DFT results

According to DFT (r2SCAN), Hf2Ni6Be11 (R-3m) has a magnetization M of 0.00 μB/atom.
According to DFT (r2SCAN), CsCuTiSe₃ (Cmc2₁, No. 36) has a magnetization M of 0.00 μB/atom.
Experimentally, Rb3Mo2Cl9 (P63/mmc) has a volume of 27.00 Å³/atom (diffraction). According to r2SCAN+U, Rb₃Mo₂Cl₉ (P-3m1, No. 164) has an atomic volume of 28.1 Å^3/atom.
According to DFT (r2SCAN), Rb₂BaS₂ (P-3m1, No. 164) has a magnetization M of 0.00 μB/atom.
At the DFT (PBEsol) level, YbPO₄ (I4₁/amd, No. 141) shows a PBEsol band gap excluding f states (at the Hubbard-I valence) of 6.0 eV.
According to DFT (r2SCAN), ScVH₄ (I4₁/amd, No. 141) has a magnetization M of 0.30 μB/atom.
According to r2SCAN+D4, Bi₃O₄I (C2/c, No. 15) has an E_f of -1.26 eV per atom.
According to hybrid DFT (HSE06), LuWO₄Cl (P-1, No. 2) has a computed band gap of 4.79 eV.